We ran r²SCAN on AsBiSr₃ (space group Pm3̄m) (pressure: 3 GPa) and found that its average volume per atom is 36.9 Å³/atom.

We ran GGA-PBEsol on AlAsGaP (space group P4̄m2) and found that its average volume per atom is 21.5 Å³/atom.

We ran PET-OMAD-S (machine-learned potential) on B1 CaSe and found that its average volume per atom is 25.3 Å³/atom.

We ran r²SCAN on B2 RuTi and found that its average volume per atom is 14.4 Å³/atom. As measured, it has a volume of 14.47 Å³/atom (diffraction).